Computed values

MS2 gives a sheet of 1T-PtSe2 in P-3m1 (3 layers) an electron affinity of 4.74 eV.
WC predicts that the (11-20) Ag1 Co1 surface in R-3m (5.4 Å thick) has a magnetic moment of 0.91 μB/atom.
PET-OMat-S (machine-learned potential) predicts that L11 PtPd has a volume of 15.4 Å³/atom.
DFT-PBE gives the (110) chalcopyrite CuAlS2 surface (7.5 Å thick) a surface energy of 0.50 J/m2.
DFT-PBEsol predicts that O substituting for N (site 1 of 6) in InGaAl4N6 in Cm (1 in 24) has a substitution energy of -0.75 eV.
DFT-PBEsol predicts that Ga3 In1 P4 in Cm has a hole mass (harmonic mean over directions) of 0.200 m_e.
DFT-PBEsol predicts that the (100) Al5 Ni2 surface in C2/m (8.9 Å thick) has a density of states within about 0.2 eV of the Fermi level of 0.352 states/eV per atom.
DFT (LDA) predicts that the (010) surface of Ge2SeTe in Cm (6.1 Å film) (remark: doubtful: it includes the strain energy of another functional's geometry) has a surface energy of 0.51 J/m2.
DFT (LDA) gives a (001)-oriented slab of Gd1 N1 (≈12 Å thick, Gd → Y substitution at the outermost Gd sites) a mean distance to the nearest neighbour of 2.343 Å, a height between the outermost atoms of 9.610 Å and a distance from a replaced site to the nearest atom of the rest of the film of 2.323 Å.
DFT-PBEsol gives Ga4PN3 in P-43m an energy of mixing from GaP and GaN in the F-43m structure of 203.8 meV/atom.
DFT-PBE predicts that the (0001) surface of alpha-quartz SiO2 in P3121 (9.2 Å film) has a surface energy of 2.22 J/m2. In experiments on SiO2 (quartz, P3121), the mean surface energy is 0.78 J/m² (powder).
DFT-PBEsol predicts that the (11-20) surface of PdPtTe2 in R3m (6.0 Å film) has a mean distance to the nearest neighbour of 2.590 Å, a distance between the film's outermost nuclei of 4.307 Å and a shortest distance between two atoms of 2.554 Å.
MACE-MPA-0 (machine-learned potential) gives Ni2 Pt3 Zn1 in C2/m a transverse speed of sound in a polycrystal of 2.182 km/s and an elastic Debye temperature of 304.4 K.
DFT-PBEsol predicts that Cl substituting for O in HfOS in P213 (1 in 8) has a lattice constant a of 5.735 Å, a mean distance from the doped site to its 3 nearest neighbours of 2.432 Å and a change in volume per atom of 4.706 %.
r2SCAN+D3(BJ) gives a nitrogen dopant on an oxygen site in scheelite-type CaSeO4 (substituted fraction x = 1/16) (remark: doubtful: it includes the strain energy of another functional's geometry) a substitution energy of 4.62 eV.
DFT (LDA) gives a neutral gallium vacancy defect in Ga1 In1 O3 in R3c (supercell of 40 atoms) a mean outward shift of the defect site's first shell of neighbours of 0.170 Å and a largest shift of a host atom of 0.229 Å.
DFT-PBE predicts that a carbon dopant on a nitrogen site (next to 6 Nb) in N4 Nb3 Ti1 in P-6m2 (6.25% C substitution) has a density of states within about 0.4 eV of the Fermi level of 0.420 states/eV per atom.
DFT-PBE predicts that a neutral sodium vacancy defect in Ba1 Na2 S2 in P-3m1 (supercell of 30 atoms) (remark: doubtful) has a net spin moment of the cell of 0.301 μB and a largest spin moment on one atom of 0.023 μB.
DFT-PBE predicts that a neutral antimony vacancy defect in Al1 In1 P1 Sb1 in Pmm2 (32 atoms per supercell, pure elements as reference) (remark: doubtful) has a formation energy of 1.94 eV.
PBE+D3(BJ) gives Ga2 Se1 Te1 in P3m1 a hole mass (harmonic mean over directions) of 0.121 m_e, a shear modulus (Hill average) of 18.76 GPa, a Young's modulus (Hill average) of 46.44 GPa, an elastic constant C11 of 80.90 GPa and an elastic constant C12 of 22.32 GPa.
r2SCAN+D3(BJ) predicts that V substituting for Hf in HfZrS2Se2 in P-3m1 (1 in 4) (remark: doubtful: the moment doesn't fit the electron count, so bands are partly filled on this k-mesh) has a net spin moment of the cell of 1.311 μB and a largest spin moment on one atom of 1.466 μB.
r2SCAN0+D4 gives Cd1 Mg1 O3 Zn1 in P3m1 a theoretical widest gap near the Fermi level of 3.641 eV and a theoretical gap between filled and empty levels of 3.641 eV.
DFT-HSE06 gives Mg1 Pb4 S6 Sn1 in P2/m a theoretical smallest direct gap of 0.539 eV.
PET-OMAD-S (machine-learned potential) gives Ge1 Si5 W3 in Fmm2 a bulk modulus of 210 GPa.
SevenNet-0 (machine-learned potential) predicts that a neutral O vacancy in HfZrO4 in I41/a (24-atom cell, from the pure elements) has a formation energy of 6.36 eV.
PBE+D3(BJ) gives O6 Se1 Te1 in C2 a highest zone-centre vibration of the computed cell of 675.8 cm⁻¹ and an energy of mixing from TeO3 and SeO3 in the C2/m structure of 13.53 meV/atom.
DFT (LDA) predicts that Al1 Nb1 Ru2 in Fm-3m has a lattice constant a of 6.091 Å, a density of 9.466 g/cm³, a mean distance to the nearest neighbour of 2.637 Å and a shortest distance between two atoms of 2.637 Å. Measurements on it find a = 6.15 Å (295 K, powder X-ray diffraction).
DFT-PBEsol predicts that a neutral oxygen vacancy defect (next to 2 Al, 1 Ga and 1 Zn) in Al3 Ga1 O8 Zn2 in R-3m (28 atoms per supercell, pure elements as reference) has a formation energy of 5.51 eV.
DFT-PBE gives the (11-20) Al1 Li1 S2 surface in P3m1 (7.5 Å thick) a theoretical smallest direct gap of 2.781 eV.
DFT-PBE gives Ba2 Hg3 O14 Pd7 in C2/m a lattice constant a of 10.77 Å, a lattice constant b of 6.438 Å and a lattice constant c of 10.97 Å.
DFT (LDA) predicts that the (010) Au1 Bi1 O3 surface in Ama2 (19.8 Å thick) has a theoretical smallest direct gap of 0.771 eV.
DFT-PBEsol gives the neutral nitrogen self-interstitial in Al5 Ga1 N6 in P31m (supercell of 36 atoms) a largest shift of a host atom of 0.659 Å.